DFT results

Sc₂BC₂ (space group #139) was studied in PBEsol, where its ρ(300 K) equals 18.1 μΩ-cm. Within r²SCAN, AuCu3-type YIn3 (space group Pm-3m) (-1.5% biaxial strain in the (001) plane) is found to have a density of electronic states g(E) within roughly 0.2 eV on either side of the Fermi level of 0.427 states/eV per atom, an intraband plasma frequency ωp (isotropic average) of 6.537 eV, an intraband plasma energy for polarisation parallel to the basal plane of 6.671 eV, an unscreened plasma frequency along c of 6.261 eV, a direction-averaged ρλ of 11.33 10⁻¹⁶ Ω m² and an in-plane ρλ product of 10.89 10⁻¹⁶ Ω m². Within PBEsol, ordered In₀.₅Ga₀.₅N (space group #166) is found to have an elastic stiffness c33 of 413.6 GPa, an elastic stiffness c44 of 108.3 GPa, a Poisson's ratio νH in the Hill approximation of 0.300, a longitudinal sound speed in the polycrystalline material of 6.328 km/s, a transverse wave speed cT in a polycrystalline solid of 3.381 km/s and a Debye temperature from elastic constants of 505.8 K. wurtzite BeS (space group P63mc) was studied in GW (G0W0 from PBE), where its calculated bandgap equals 5.03 eV. Experiment gives BeS (F-43m) a band gap of 5.5 eV. ordered Si₀.₅Ge₀.₅ (space group #187) (+1.2% biaxial strain in the (0001) plane) was studied in Tersoff (force field), where its volume equals 21.7 Å³ per atom. Na₄H₃F (space group #221) was studied in PBEsol, where its longitudinal sound speed in the polycrystalline material equals 5.787 km/s, its transverse wave speed cT in a polycrystalline solid equals 3.558 km/s and its Debye temperature from elastic constants equals 493.5 K. Within PBEsol, L1₁-ordered PtCu (at 10 GPa) is found to have a lattice parameter a of 2.672 angstrom, a unit-cell edge length c of 12.51 angstrom, a density of 16.67 g/cm³, an average nearest-neighbor distance of 2.593 angstrom, a smallest first-neighbour distance of platinum of 2.593 angstrom and a longest Pt bond length in the first coordination shell of 2.672 angstrom. In the lab, PtCu (L1_1 (rhombohedral, ordered), R-3m) at ambient pressure shows a = 2.7, c = 12.9 Å. In the lab, PtCu (hongshiite, R-3m) at ambient pressure shows a density of 15.75 g/cm³. Within PBEsol, sodium bifluoride (space group #140) (remark: without LO-TO splitting) is found to have a maximum zone-center phonon frequency (no LO-TO splitting) of 1791 cm-1. In the lab, NaHF2 (R-3m) shows a highest zone-centre phonon of 1500 cm⁻¹ (A2u, HF2 asymmetric stretch, broad band, vibrational and neutron spectroscopy). zinc sulfide (space group #216) (on the lattice of ZnSe) was studied in GW (G0W0 from PBE), where its calculated Eg (direct) equals 2.618 eV. Measurements on unstrained ZnS (F-43m) find a band gap of 3.7 eV (295 K, optical transmission). Within PBEsol, wurtzite BeO (space group P63mc) (-1.5% biaxial strain in the (0001) plane) is found to have an elastic stiffness c33 of 507.7 GPa, an elastic stiffness c44 of 134.8 GPa, an elastic strain energy of 5.751 meV atom⁻¹, a mean in-plane stress σ∥ (positive = tensile) of -8.503 GPa, a Poisson's ratio νH in the Hill approximation of 0.228 and a longitudinal sound speed in the polycrystalline material of 12.08 km/s. When unstrained BeO (P63mc) is measured, the Poisson's ratio is 0.26 (ceramic) and the longitudinal speed of sound is 12.15 km/s (298 K). When unstrained BeO (bromellite, P63mc) is measured, the C33 is 491.6 GPa (single crystal) and the C44 is 147.7 GPa (single crystal). La4AsP3 (space group Pm-3m) was studied in LDA, where its bulk modulus B equals 80 GPa. alpha-NaFeO2-type potassium bismuth sulfide was studied in PBEsol, where its volume equals 26.6 Å³ per atom. In experiments on it, the volume is 27.18 Å³/atom (293 K, diffraction). SnGeSi₄ (space group #119) was studied in PET-OMAD-S (machine-learned potential), where its elastic stiffness c44 equals 45.79 GPa, its Poisson's ratio νH in the Hill approximation equals 0.284, its estimated Vickers hardness (empirical correlation) equals 5.626 GPa, its longitudinal sound speed in the polycrystalline material equals 5.749 km/s, its transverse wave speed cT in a polycrystalline solid equals 3.159 km/s and its Debye temperature from elastic constants equals 371.3 K. Within PBEsol, cubic perovskite cesium calcium bromide is found to have a lowest ω_opt(Γ) (< 0 if imaginary) of 28.67 cm-1. Within PBE, tantalum nitride (space group #189) (+4.5% shear strain between [11-20] and [1-100]) is found to have a density of electronic states g(E) within roughly 0.2 eV on either side of the Fermi level of 0.099 states/eV per atom, an elastic strain energy of 12.01 meV atom⁻¹ and a τ_shear of 7.488 GPa. Within PET-OMat-S (machine-learned potential), Zr3WN4 (space group Pm-3m) is found to have a longitudinal sound speed in the polycrystalline material of 6.657 km/s, a transverse wave speed cT in a polycrystalline solid of 3.433 km/s and a Debye temperature from elastic constants of 505.3 K.